At the r²SCAN+rVV10 level, orthorhombic MgBe2H6 in Ibam shows a magnetic moment per atom of 0.00 μB/atom. At the r²SCAN+U+rVV10 level, Zn(IO3)2 in P21 shows a magnetic moment per atom of 0.00 μB/atom. According to r2SCAN, hexagonal LuPdGe in P-62m has a magnetic moment per atom of 0.00 μB/atom. At the PBEsol level, half-Heusler YNiBi in F-43m shows a magnetic moment per atom of 0.00 μB/atom. According to r2SCAN, cubic Laves phase SrRh2 has a magnetic moment per atom of 0.18 μB/atom. According to r2SCAN, cubic iron monoaluminide in Pm-3m (spin-paired calculation) has a magnetic moment per atom of 0.00 μB/atom. At the r2SCAN level, Sm3Co2Ge4 in C2/m (remark: 4f moments left out) shows a magnetic moment per atom of 0.00 μB/atom. According to r2SCAN, orthorhombic LiAlTiO4 in Imma has a magnetic moment per atom of 0.00 μB/atom. In the lab, Ni0.8Mn0.2 (alloy) shows a saturation moment per atom of 0.43 μB (96 K, at elevated temperature, not extrapolated to 0 K, magnetization). At the r2SCAN level, MnNi4 in Cmmm shows a magnetic moment per atom of 1.26 μB/atom. According to r2SCAN, monoclinic antimony pentoxide in C2/c has a magnetic moment per atom of 0.00 μB/atom. Experiment gives FeB (beta-FeB type, Pnma) a saturation moment per atom of 0.55 μB (4 K, magnetometry). According to r2SCAN, FeB in Cmcm has a magnetic moment per atom of 0.96 μB/atom. At the r²SCAN+rVV10 level, VCo2B4 in Immm shows a magnetic moment per atom of 0.00 μB/atom. At the r²SCAN+U level, cubic manganese nitrate in Pa-3 shows a magnetic moment per atom of 0.00 μB/atom. According to r²SCAN+rVV10, orthorhombic RbNaPbO3 in Cmcm has a magnetic moment per atom of 0.00 μB/atom. According to r²SCAN+U, monoclinic LiNi2H3P4O14 in Cc (remark: the magnetic order is undecided) has a magnetic moment per atom of 0.17 μB/atom. According to r2SCAN, tetragonal NaGaS2 in I-42d has a magnetic moment per atom of 0.00 μB/atom. At the r2SCAN level, Pd3Te8 in R-3 shows a magnetic moment per atom of 0.00 μB/atom. According to r²SCAN+rVV10, rhombohedral Sr3Sc4O9 in R32 has a magnetic moment per atom of 0.00 μB/atom. According to r2SCAN, La4Ge2Bi in I-42d (remark: the magnetic order is undecided) has a magnetic moment per atom of 0.10 μB/atom. According to r2SCAN, Zr6CoBi2 in P-62m has a magnetic moment per atom of 0.00 μB/atom. At the r2SCAN level, hexagonal thorium disilicide in P6/mmm shows a magnetic moment per atom of 0.00 μB/atom. According to r2SCAN, Ba3La4O9 in R3 has a magnetic moment per atom of 0.00 μB/atom. At the r²SCAN+rVV10 level, orthorhombic Rb3AuPb4 in Pmmn shows a magnetic moment per atom of 0.00 μB/atom. According to r2SCAN, orthorhombic VMn2NiAs2 in Pmc2_1 has a magnetic moment per atom of 0.00 μB/atom. According to r2SCAN, tetragonal CaIF in P4/nmm has a magnetic moment per atom of 0.00 μB/atom. According to r2SCAN, rhombohedral BCAO in R-3 (remark: the magnetic order is undecided) has a magnetic moment per atom of 0.46 μB/atom. At the r2SCAN level, monoclinic calcium pyrotantalate in P2_1 shows a magnetic moment per atom of 0.00 μB/atom. According to r2SCAN, Zr8Ru3Zn in P422 has a magnetic moment per atom of 0.00 μB/atom. According to r2SCAN, orthorhombic HfCrSi in Pnma has a magnetic moment per atom of 0.00 μB/atom. According to PBEsol, trigonal GdZnAlGe2 in P3m1 (remark: the magnetic order is undecided) has a magnetic moment per atom of 1.40 μB/atom. At the r2SCAN level, rock-salt SrTe in Fm-3m shows a magnetic moment per atom of 0.00 μB/atom. According to r²SCAN+rVV10, triclinic triarsenic acid in P-1 has a magnetic moment per atom of 0.00 μB/atom.